First-principles data

[SevenNet-l3i5 (machine-learned potential)] CGePbSi (#160): volume per atom = 19 Å3/atom
[r2SCAN] NbO₈Ti₂W (#6), -0.5% equibiaxial strain in (001): volume per atom = 11 Å3/atom
[PBE] Ni2H (R-3m), -0.5% uniaxial strain along [0001]: volume per atom = 8 Å3/atom
[r2SCAN] Pb3Se2Te (P-3m1), +1.5% biaxial strain in the (0001) plane: volume per atom = 31 Å3/atom
[PBEsol] Al₄As₄In₃P₃ (#160), under 3 GPa pressure: volume per atom = 23 Å3/atom
[PBE] BNbRe (#69): volume per atom = 13 Å3/atom
[PBEsol] BaCa₂O₉Ti₃ (#65), +0.5% equibiaxial strain in (100): volume per atom = 12 Å3/atom
[PET-OMAD-S (machine-learned potential)] AlIn₅N₆ (#8), +0.75% [100] uniaxial strain: volume per atom = 15 Å3/atom
[PET-OMAD-S+D3(BJ) (machine-learned potential)] spinel CaS₄Y₂: volume per atom = 25 Å3/atom
[CHGNet 0.3.0 (machine-learned potential)] B20 RuGe (P213), at 1.5 GPa: volume per atom = 14 Å3/atom
[revPBE] B2 CuPd, -1% equibiaxial strain in (001): volume per atom = 14 Å3/atom [expt.: unstrained CuPd (Pm-3m): volume 13.34 Å³/atom (diffraction)]
[PBEsol] TiNbRu2 (Fm-3m): volume per atom = 15 Å3/atom
[PET-OMAD-S (machine-learned potential)] BiSn (#225): volume per atom = 31 Å3/atom
[PBE] lithium iron(III) pyrophosphate (#4), opposite spins on successive (001) layers: volume per atom = 12 Å3/atom [expt.: LiFeP2O7 (P21): volume 11.51 Å³/atom (diffraction)]
[PBE] Co₃Ni₂Si₁₀ (#12), -2% [001] uniaxial strain: volume per atom = 13 Å3/atom
[PBE] α-silicon nitride (#159): volume per atom = 11 Å3/atom [expt.: volume 10.49 Å³/atom (diffraction)]